Calculated properties

r2SCANh predicts that GeZrO₄ [R3̄m] has a calculated energy gap of 2.8 eV.
DFT (PBEsol) predicts that Pt₂ZrGeN₄ [Cm] has a calculated energy gap of 0.0 eV.
HSE06@PBE predicts that Pb₂BiTaO₆ [Amm2] has a calculated energy gap of 2.4 eV.
WC gives LaLuCO [R3m] a calculated energy gap of 0.0 eV.
Experimentally, unstrained MgSnN2 (alloy, Fm-3m) has a band gap of 2.3 eV. PW91 gives MgSnN₂ [P3m1] ((0001) plane strained biaxially by -3%, remaining dimensions unchanged) a calculated energy gap of 0.0 eV.
HSE06 hybrid DFT predicts that K5CuSe3 [P-62m] has a calculated energy gap of 1.6 eV.
PBEsol+D3 predicts that Mg2CdZnO4 [Pm] (+0.8% biaxial strain in the (001) plane) has a calculated energy gap of 1.2 eV.
Experimentally, unstrained CdIn2Se4 (P-42m) has a band gap of 1.55 eV (photocurrent spectral response in a photoelectrochemical cell). DFT (PBE) predicts that CdIn₂Se₄ [Fd3̄m] (lattice fixed to that of CdIn₂S₄) has a calculated energy gap of 0.8 eV.
DFT (PBE) gives HfZrO4 [Pc] (-1% uniaxial strain along [010]) a calculated energy gap of 3.9 eV.
PBE0@PBE predicts that LuAlO₃ [Imma] (+4.5% shear deformation between [100] and [010]) has a calculated energy gap of 7.2 eV.
HSE06@PBE gives Ge₅SiN₈ [Pm] (+3.6% shear deformation between [010] and [001]) a calculated energy gap of 3.7 eV.
r2SCAN meta-GGA gives CuSbCl₄ [P2/m] a calculated energy gap of 1.0 eV.
DFT (PBE) gives In₃GaSb₂P₂ [Cmm2] (at 3 GPa) a calculated energy gap of 0.0 eV.
Measurements on unstrained AlSb (zincblende, F-43m) find a band gap of 1.62 eV. HSE06 hybrid DFT predicts that AlSb (ε_[110] = -1.6%, uniaxial) has a calculated energy gap of 1.7 eV.
HSE06@PBE predicts that CdZrTa₂O₈ [Cm] has a calculated energy gap of 4.9 eV.
DFT (PBEsol) predicts that Hf3NbFe8 [P3m1] has a calculated energy gap of 0.0 eV.